N12 gives Ga$_{2}$HfPd (P4/mmm, tetragonal) a volume of 16.2 Å³/atom. rMS-RPBEl gives CaGeO$_{2}$S (P4mm, tetragonal) a density of states within about 0.2 eV of the Fermi level of 0.089 states/eV per atom. Measurements on CdS (F-43m) find a band gap of 2.42 eV (sphalerite, 298 K). evGW0@r2SCAN gives zinc-blende CdS (F-43m) a calculated band gap of 2.12 eV. PET-OMAD-S+D3(BJ) (machine-learned potential) gives LiZrRhPb (F-43m) a longitudinal speed of sound in a polycrystal of 4.521 km/s, a transverse speed of sound in a polycrystal of 2.357 km/s and an elastic Debye temperature of 309.4 K. sX-LDA predicts that In4BiSb3 (I4mm) (at 1 GPa) has a density of states within about 0.2 eV of the Fermi level of 0.240 states/eV per atom. EAM (force field) predicts that Al$_{3}$CuTi$_{2}$ (R-3m, rhombohedral) (+1.5% biaxial strain in the (11-20) plane) (remark: doubtful: it relaxed to a cell whose proportions differ from the given one's by over 8%) has a lowest optical phonon at the zone centre (negative if imaginary) of -56.05 cm⁻¹. In the lab, unstrained AlPS4 (P222) shows a volume of 23.99 Å³/atom (diffraction). PET-OMat-S (machine-learned potential) predicts that AlPS$_{4}$ (I-4, tetragonal) (+1.5% biaxial strain in the (001) plane) has a volume of 24.1 Å³/atom. As measured, BaO3Ru (R-3m) has a volume of 13.78 Å³/atom (diffraction). optB88-vdW predicts that 9R-BaO$_{3}$Ru (R-3m, rhombohedral) has a volume of 13.9 Å³/atom. MS0 gives TiRh2Sn (Fmmm) a volume of 15.3 Å³/atom. LAK predicts that Co$_{3}$Cr (Pm-3m, cubic) has an energy of formation of 0.68 eV/atom. DFT (r2SCAN) predicts that ordered Ta$_{2.5}$Nb$_{0.5}$CN$_{2}$ (Amm2, orthorhombic) has a lattice constant a of 5.850 Å, a lattice constant b of 9.048 Å, a lattice constant c of 5.274 Å, a density of 12.82 g/cm³ and a mean distance to the nearest neighbour of 2.088 Å. DFT (r2SCAN) gives ordered AgInSe$_{0.5}$S$_{1.5}$ (C2, monoclinic) an energy of formation of -0.58 eV/atom.